DFT results

formula; symmetry; case; method; remark; result; expt.
Pb5C3Ge2; P3m1; -; SCAN; -; ΔHf 1.10 eV per atom; -
Cd2HgZn3Se6; P3m1; -; PBE+D3(BJ); doubtful: the gap is so narrow that the bands may be inverted; electron effective mass m* 0.04 m0; -
Cu2GaAlO4 (copper gallium aluminum oxide); P-3m1; +2% biaxial strain in the (0001) plane; SevenNet-l3i5 (machine-learned potential); -; "total energy per atom referenced to zero strain 7.105 meV/atom; mean in-plane stress (negative in compression) 5.115 GPa"; -
delta-HAlO2; Pmn21; -; PBEsol+D3(BJ); -; E − E(Pnma) 12.80 meV/atom; -
GaAs (gallium arsenide); P63/mmc; -; DFT (PBEsol); -; K0 83 GPa; GaAs (cubic, F-43m): bulk modulus 75 GPa
LaCoAgSi2 (lanthanum cobalt silver silicide); I-4m2; -; PET-OMat-S (machine-learned potential); -; ΔHf -0.46 eV per atom; -
intermetallic NiAuSn6Bi2; C2; -; AM05; doubtful: it includes the strain energy of another functional's geometry; ΔHf -0.10 eV per atom; -
SiO2; P6222; +0.75% uniaxial strain along [1-100]; PET-OMat-S (machine-learned potential); -; mean atomic volume 14.1 Å3/atom; unstrained SiO2 (P6222): volume 13.23 Å³/atom (diffraction)